When BaAuZnIn (R3m) is calculated with DFT (r2SCAN), the atomic volume is 28 Å³/atom.
In the lab, TaIr (Pmma) shows a volume of 15.47 Å³/atom (diffraction). When TaIr (P4/mmm) is calculated with DFT-LDA, the atomic volume is 15 Å³/atom.
When Ba3Lu2O5Te (P4/mmm) is calculated with BEEF-vdW, the atomic volume is 21 Å³/atom.
We ran rigid-ion Morse (force field) on Zr3TiO8 (Cm) and found that its atomic volume is 14 Å³/atom.
When Ca2Pb (Pnma) is calculated with PET-OMat-S+D3(BJ) (machine-learned potential), the atomic volume is 30 Å³/atom.
When Ag7InSn2 (C2/m) is calculated with PET-OMat-S (machine-learned potential), the atomic volume is 20 Å³/atom.
Measurements on H2PbAlO2F3 (P-1) find a volume of 11.03 Å³/atom (diffraction). We ran DFT (PBEsol) on H2PbAlO2F3 (P-1) and found that its atomic volume is 11 Å³/atom.
When MgZn3O4 (I4/mmm) is calculated with DFT (r2SCAN), the atomic volume is 10 Å³/atom.
We ran DFT (r2SCAN) on Ba3SrRh4Co4Sn8 (I4mm) and found that its atomic volume is 22 Å³/atom.
We ran DFT (r2SCAN) on wurtzite-stannite Ag2HgGeS4 and found that its atomic volume is 23 Å³/atom.
When Zr4V3Fe3W2 (R-3m) is calculated with MACE-MPA-0 (machine-learned potential), the atomic volume is 16 Å³/atom.
When MoPd7Rh (Fmm2) is calculated with DFT (r2SCAN), the atomic volume is 15 Å³/atom.
When YHf2Rh3 (P4/mmm) is calculated with SevenNet-0 (machine-learned potential), the atomic volume is 19 Å³/atom.
When V2CuPtPd12 (I4/mmm) is calculated with PET-OMAD-S (machine-learned potential), the atomic volume is 14 Å³/atom.
When IrPdCoNiSi2 (Pmm2) is calculated with DFT-LDA, the atomic volume is 12 Å³/atom.
We ran hybrid DFT (HSE06) on ZnGa2O4 spinel and found that its atomic volume is 10 Å³/atom.
When VW3Ir4 (Imm2) is calculated with hybrid DFT (HSE06), the atomic volume is 15 Å³/atom.
In experiments on Ca2PbO4 (Pbam), the volume is 13.73 Å³/atom (diffraction). When Ca2PbO4 (Fmmm) is calculated with hybrid DFT (HSE06), the atomic volume is 15 Å³/atom.
When Hg6TeSSe4 (Cm) is calculated with hybrid DFT (HSE06), the atomic volume is 30 Å³/atom.
We ran PET-OMat-S (machine-learned potential) on InAl3As3P (Pm) and found that its atomic volume is 24 Å³/atom.
We ran DFT (r2SCAN) on Ni5Hg (Cmmm) (remark: doubtful) and found that its atomic volume is 12 Å³/atom.
We ran DFT (PBEsol) on Sc2AgAuSn2S8 (Imm2) and found that its atomic volume is 22 Å³/atom.
When NbMo3Cu2Al6 (P3m1) is calculated with DFT (PBEsol), the atomic volume is 14 Å³/atom.
When Ba2Mg2ScBi4 (C2/m) is calculated with DFT (r2SCAN), the atomic volume is 33 Å³/atom.